Computed values

## NaIn2GaBr4 (space group P2/m, No. 10)
MACE-MPA-0 (machine-learned potential) results
volume per atom: 34 A^3/atom

## LuHfGe4 (space group Pm)
DFT-r2SCAN results
volume per atom: 19 A^3/atom

## Nb2O2I3Br (space group P1)
r²SCAN+D3(BJ) results
formation energy: -1.7 eV/atom

## Hf2Co (space group I4/mcm)
LAK results
average DOS within approximately ±0.2 eV of the Fermi level: 0.935 states/eV per atom

## In3GaP2As2 (space group Cm, No. 8)
SevenNet-l3i5 (machine-learned potential) results
volume per atom: 27 A^3/atom

## ScAl2GaN4 (space group Pmm2), on the lattice of YAl2GaN4
DFT-PBEsol results
ε(0): 11

## Hf3Mo (space group Immm)
AM05 results
calculated bandgap energy: 0.0 eV

## AgCuSb (space group F-43m, No. 216)
HSE12+SOC results
average DOS within approximately ±0.2 eV of the Fermi level: 0.290 states/eV per atom
Fermi velocity averaged over the Fermi surface: 11.29 10⁵ m/s

## SnH4 (space group C2/c, No. 15), at p = 3 GPa
HSE06+D3 results
minimum optical phonon frequency ω_min at the Γ point (imaginary modes negative): 44.96 cm-1

## RbAu2SbSe4 (space group I222), at 1.5 GPa
DFT-HSE06 results
volume per atom: 30 A^3/atom

## In4SnS3 (space group I4/mmm, No. 139), using the In4GeS3 cell parameters
PET-MAD-S 1.6 (machine-learned potential) results
remark: without LO-TO splitting
highest Γ-point phonon frequency: 220 cm-1

## Lu2S (space group P63mc, No. 186)
SevenNet-l3i5 (machine-learned potential) results
elastic tensor component C44: 40.38 GPa
Poisson's ratio ν_H in the Hill approximation: 0.290
v_L (polycrystal): 3.545 km s⁻¹
transverse sound velocity v_t of the polycrystalline aggregate: 1.927 km s⁻¹
elastic Debye temperature θ_D: 223.0 K

## InGaAl2N4 (space group R3m), -3.6% biaxial strain in the (0001) plane, other dimensions held
DFT (LDA) results
calculated bandgap energy: 1.1 eV

## In4AlGaP4Sb2 (space group P1, No. 1)
DFT-r2SCAN results
volume per atom: 27 A^3/atom

## ZnPbF6 (space group R-3, No. 148)
DFT (LDA) results
calculated bandgap energy: 1.1 eV

## MgTiPd2 (space group Fm-3m, No. 225)
BEEF-vdW results
calculated bandgap energy: 0.0 eV

## Ga2Al2N3P (space group P3m1, No. 156), (0001) in-plane biaxial strain of +1.6%
DFT-r2SCAN results
out-of-plane strain normal to (0001): -0.857 %

## Mg5CdZn2O8 (space group P4/mmm, No. 123)
DFT-PBEsol results
elastic tensor component C13: 107.4 GPa
elastic tensor component C33: 259.8 GPa
elastic tensor component C44: 99.34 GPa
Poisson's ratio ν_H in the Hill approximation: 0.263
v_L (polycrystal): 7.430 km s⁻¹
transverse sound velocity v_t of the polycrystalline aggregate: 4.214 km s⁻¹

## Li3AgCl4 (space group R3m, No. 160), (0001) in-plane biaxial strain of +2%
DFT-PBEsol results
volume per atom: 22 A^3/atom

## CaCd3O4 (space group Pm-3m)
r²SCAN+D3(BJ) results
mixing energy relative to CaO and CdO in the Fm-3m structure: -10.84 meV/atom

## GeNb3C3Sn (space group Pmm2, No. 25), (001) plane strained biaxially by +1.5%, remaining dimensions unchanged
DFT (LDA) results
average DOS within approximately ±0.2 eV of the Fermi level: 0.509 states/eV per atom

## ThCr2Si2-type BaRh2As2 (space group I4/mmm, No. 139)
r²SCAN+D3(BJ)+SOC results
formation energy: -0.9 eV/atom

## ordered Ba0.25Sr0.75C2 (space group C2, No. 5)
DFT-PBEsol results
transverse sound velocity v_t of the polycrystalline aggregate: 1.826 km s⁻¹
elastic Debye temperature θ_D: 227.5 K

## β-Co2As2O7 (space group C2/m), at 5 GPa
DFT-HSE06 results
net spin moment: 0.5 μB/atom

## BaHAt (space group P4/nmm, No. 129)
DFT-HSE06 results
calculated bandgap energy: 3.6 eV

## C (space group Fd-3m, No. 227)
DFT (LDA) results
volume per atom: 5 A^3/atom
observed: volume = 5.67 Å³/atom (diffraction)

## AgTlSe2 (space group R-3m, No. 166), (11-20) plane strained biaxially by +2.4%, remaining dimensions unchanged
PET-MAD-S 1.6 (machine-learned potential) results
minimum optical phonon frequency ω_min at the Γ point (imaginary modes negative): 20.39 cm-1

## K2NaH3F6 (space group C2/m, No. 12)
PET-MAD-S 1.6 (machine-learned potential) results
formation energy: -2.4 eV/atom

## greenockite (CdS), +2% uniaxial deformation along [0001]
AM05 results
energy difference ΔE with respect to the unstrained lattice: 1.962 meV/atom
uniaxial tensile stress (negative in compression): 1.410 GPa

## La5Ag (space group P4/mmm, No. 123), (110) in-plane biaxial strain of +1%
HSE12s results
volume per atom: 36 A^3/atom

## Al5P2As3 (space group I-4m2)
r²SCAN-L results
volume per atom: 22 A^3/atom

## ordered Hf0.75Ti0.25C (space group I4/mmm, No. 139)
DFT (LDA) results
remark: doubtful: it includes the strain energy of another functional's geometry
formation energy: -0.9 eV/atom